Computed values

According to r2SCAN+D3(BJ)-ATM+SOC, Bi2Te3 (bismuth telluride) [R-3m] has a volume of 35 Å³/atom. Experimentally, it has a volume of 33.95 Å³/atom (diffraction).

At the r²SCAN level, Y2Ga3AlN6 [Cm] shows a calculated smallest direct gap of 2.189 eV.

At the GGA-PBEsol level, beta-cobalt shows a density of 9.441 g/cm³, a mean distance to the nearest neighbour of 2.447 Å, a lattice constant a of 3.461 Å and a mean distance from the Co site to its 12 nearest neighbours of 2.447 Å. Experiment gives Co (Fm-3m) a density of 8.8 g/cm³ (fcc, 298 K) and a = 3.544 Å (β, face-centered cubic, powder, 291 K, annealed at 793-823 K and quenched, X-ray diffraction).

According to PET-OMAD-S+D3(BJ) (machine-learned potential), YSc2InN4 [I-4m2] (-0.75% equibiaxial strain in (001)) has a volume of 12 Å³/atom.

At the GGA-PBEsol level, MgFeO2 [R-3m] (+1.6% equibiaxial strain in (0001)) shows a lattice constant a of 3.002 Å, a lattice constant c of 14.83 Å, a density of 4.827 g/cm³, a mean distance to the nearest neighbour of 2.113 Å, a shortest distance from Mg to its first shell of neighbours of 2.096 Å and a longest distance from Mg to its first shell of neighbours of 2.096 Å.

According to PBEsol+U, Sr2ZrTiO6 [Pmm2] (remark: doubtful) has a volume of 13 Å³/atom.

According to GGA-PBEsol, BaSr2Zr3O9 [P-3m1] (lattice parameters set to BaSr2Ti3O9 values) has a mean distance to the nearest neighbour of 2.112 Å and a mean distance from the Zr site to its 6 nearest neighbours of 1.959 Å.

At the PET-MAD-S 1.6 (machine-learned potential) level, SnPbSi [Pm] shows a bulk modulus of 46 GPa.

At the LDA level, cubic barium zirconate (+1.6% equibiaxial strain in (110)) shows an energy relative to the unstrained cell of 7.221 meV/atom and a mean in-plane stress, positive in tension of 5.084 GPa.

According to r²SCAN, CdSiN2 [R3m] (lattice parameters set to ZnSiN2 values) has a calculated band gap of 0.4 eV.

At the GGA-PBEsol level, Sc3GaN4 [R-3m] shows a density of 5.055 g/cm³, a mean distance to the nearest neighbour of 2.195 Å, a lattice constant a of 3.133 Å, a lattice constant c of 30.21 Å and a mean distance from the Ga site to its 6 nearest neighbours of 2.160 Å.

At the HSE level, a sheet of ScGe2SbS5 (+1% biaxial strain in its plane) (remark: doubtful) shows an electron affinity of 5.5 eV.

At the GGA-PBE level, In2PAs [R3m] (+1.2% biaxial strain in the (0001) plane) shows a strain normal to the (0001) plane of -0.674 %.

At the GGA-PBEsol level, ScVGaAs [Pmn21] (at 12 GPa) shows a volume of 15 Å³/atom.

At the SevenNet-l3i5 (machine-learned potential) level, Li4GeSiP4 [Amm2] (remark: doubtful: it relaxed to a cell whose proportions differ from the given one's by over 8%) shows a lowest optical phonon at the zone centre (negative if imaginary) of -47.58 cm⁻¹.

According to GGA-PBE, GeSiS4 [I-4] (+3% uniaxial strain along [001]) has a volume of 24 Å³/atom.

According to HSE06@PBE, W3MoTe8 [Pmm2] (+1.5% equibiaxial strain in (010)) has a calculated smallest direct gap of 1.324 eV.

According to GGA-PBEsol, Ru3Co3Ni [R3m] has a lattice constant a of 2.584 Å, a lattice constant c of 43.05 Å, a density of 10.78 g/cm³, a mean distance to the nearest neighbour of 2.493 Å, a shortest distance from Co to its first shell of neighbours of 2.425 Å and a longest distance from Co to its first shell of neighbours of 2.584 Å.

At the LDA level, Y3Sc4N7 [R-3m] (ordered, space group R-3m, 14% unlike pairs) (remark: doubtful: it includes the strain energy of another functional's geometry) shows an energy relative to the R3m order of 1.365 meV/atom.

According to GGA-PBE, VWN2 [P63/mmc] has a lowest optical phonon at the zone centre (negative if imaginary) of 99.02 cm⁻¹.

At the rev-vdW-DF2 level, VFe2Co [P4/mmm] (+0.75% uniaxial strain along [100]) (remark: doubtful) shows a calculated band gap of 0.0 eV.

At the LDA level, KScZr2O6 [Pmm2] shows an electron effective mass of 2.73 m_e.

According to GGA-PBEsol, Zr2SnSiO8 [Pmmm] has a density of 5.511 g/cm³, a mean distance to the nearest neighbour of 1.964 Å, a lattice constant a of 3.102 Å, a lattice constant b of 6.585 Å, a lattice constant c of 6.744 Å and a mean distance from the Zr site to its 6 nearest neighbours of 2.087 Å.

At the LDA level, FeNiB2 [Amm2] shows a density of states within about 0.2 eV of the Fermi level of 0.501 states/eV per atom, a mean Fermi velocity of 2.300 10⁵ m/s, a spin polarisation near the Fermi level of -8.13 % and a largest spin moment on one atom of 0.458 μB.

According to PET-MAD-S 1.6 (machine-learned potential), Ba2SrSO6 [Fm-3m] has a volume of 14 Å³/atom.

According to PET-OMat-S (machine-learned potential), AlB2-type ZrB2 [P6/mmm] (+3.6% uniaxial strain along [11-20]) has a volume of 11 Å³/atom. When unstrained ZrB2 (P6/mmm) is measured, the volume is 10.18 Å³/atom (diffraction).

According to GGA-PBEsol, cubic LaAlO3 [Pm-3m] (+2% biaxial strain in the (111) plane) (remark: doubtful) has a hole mass (harmonic mean over directions) of 0.912 m_e.

According to MS2, a sheet of VS2 (on the lattice of WS2) has a largest spin moment on one atom of 0.910 μB.

According to PBE+D3(BJ), Cs2Zn3N2Te [P6/mmm] has a formation energy of -0.1 eV/atom.

According to LDA, antiperovskite La3InN (under 1 GPa pressure) has a density of states within about 0.2 eV of the Fermi level of 0.466 states/eV per atom.

According to GGA-PBE, Zn2SeTe [R3m] (-2% biaxial strain in the (0001) plane) has a lowest optical phonon at the zone centre (negative if imaginary) of 45.60 cm⁻¹.

According to GW (G0W0@PBE), SiGe [R3m] has a calculated band gap of 0.9 eV. In experiments on Si0.5Ge0.5 (alloy, amorphous), the optical gap is 1.45 eV (film, hydrogenated a-Si,Ge:H, about 50 at.% Ge, glow discharge, Tauc plot).